First-principles data

[DFT-PBEsol] ordered NaMnAs₀.₅Sb₀.₅ [P4mm], ε_biax = -1.5% in the (001) plane: lattice parameter along the a axis = 4.100 Å, cell length c = 7.325 Å, ρ_calc = 4.754 g cm⁻³, average distance from each atom to its closest neighbor = 2.716 Å, minimum first-shell distance around As = 2.492 Å, distance from arsenic to the furthest atom in its first coordination sphere = 2.492 Å
[DFT (r2SCAN)] ordered Ti₀.₅Zr₀.₅S₂ [R-3m], under 10 GPa: lattice parameter along the a axis = 4.551 Å, cell length c = 33.23 Å, ρ_calc = 4.469 g cm⁻³, average distance from each atom to its closest neighbor = 2.448 Å, S-site bond distance averaged over the first neighbor shell = 2.822 Å
[PBE+U] skutterudite EuPt₄Ge₁₂: lattice parameter along the a axis = 8.755 Å [experiment: a = 8.643 Å (powder, 295 K, Guinier X-ray diffraction)]
[DFT-PBEsol] ordered Hg₀.₅Zn₀.₅Se [P3m1], -2% uniaxial strain parallel to [0001]: lattice parameter along the a axis = 4.172 Å, cell length c = 6.739 Å, ρ_calc = 6.929 g cm⁻³, average distance from each atom to its closest neighbor = 2.493 Å, minimum first-shell distance around Se = 2.428 Å, distance from selenium to the furthest atom in its first coordination sphere = 2.618 Å
[DFT (r2SCAN)] CdSnGe2O7 [C2]: lattice parameter along the a axis = 6.912 Å, unit-cell parameter b = 8.669 Å, cell length c = 4.866 Å, ρ_calc = 5.689 g cm⁻³, average distance from each atom to its closest neighbor = 1.817 Å, lattice angle β of the conventional cell = 102.1 °
[DFT (r2SCAN)] CuAu-I ordered In₀.₅Ga₀.₅As [P-4m2]: lattice parameter along the a axis = 4.153 Å, cell length c = 5.919 Å, ρ_calc = 5.438 g cm⁻³, average distance from each atom to its closest neighbor = 2.518 Å
[DFT-PBEsol] Cr2WMoN4 [Pmm2], +0.75% biaxial strain in the (001) plane: lattice parameter along the a axis = 2.818 Å, unit-cell parameter b = 5.462 Å, cell length c = 4.761 Å, ρ_calc = 9.966 g cm⁻³, average distance from each atom to its closest neighbor = 2.068 Å, minimum first-shell distance around N = 2.052 Å
[DFT-PBE] ordered Hf₀.₅Zr₀.₅S₂, 2D sheet, uniaxial ε = +1.2% along the shortest lattice translation: lattice parameter along the a axis = 3.719 Å, unit-cell parameter b = 6.347 Å, average distance from each atom to its closest neighbor = 2.563 Å, thickness excluding van der Waals radii = 2.878 Å, minimum first-shell distance around S = 2.555 Å, distance from sulfur to the furthest atom in its first coordination sphere = 2.580 Å
[DFT-PBEsol] Lu₄IrAuAg₂ [R-3m], -3.6% uniaxial strain parallel to [0001]: lattice parameter along the a axis = 4.914 Å, cell length c = 22.90 Å, ρ_calc = 13.57 g cm⁻³, average distance from each atom to its closest neighbor = 2.822 Å, minimum first-shell distance around Ag = 2.843 Å, distance from silver to the furthest atom in its first coordination sphere = 3.449 Å
[DFT-PBE] BaZrAu₄Al₄ [P4mm], under 4 GPa: lattice parameter along the a axis = 4.344 Å, cell length c = 10.53 Å, ρ_calc = 9.397 g cm⁻³, average distance from each atom to its closest neighbor = 2.662 Å, minimum first-shell distance around Zr = 3.265 Å, distance from zirconium to the furthest atom in its first coordination sphere = 3.295 Å
[DFT-PBE] PbSi2Ge3 [P3m1], +0.75% biaxial strain in the (0001) plane: lattice parameter along the a axis = 4.157 Å, cell length c = 10.30 Å, ρ_calc = 5.185 g cm⁻³, average distance from each atom to its closest neighbor = 2.485 Å, minimum first-shell distance around Si = 2.416 Å, distance from silicon to the furthest atom in its first coordination sphere = 2.516 Å
[DFT-PBE] ZrTaCSi [R3m], at 16 GPa: lattice parameter along the a axis = 3.139 Å, cell length c = 19.65 Å, ρ_calc = 9.274 g cm⁻³, average distance from each atom to its closest neighbor = 2.306 Å, minimum first-shell distance around Zr = 2.246 Å, distance from zirconium to the furthest atom in its first coordination sphere = 2.246 Å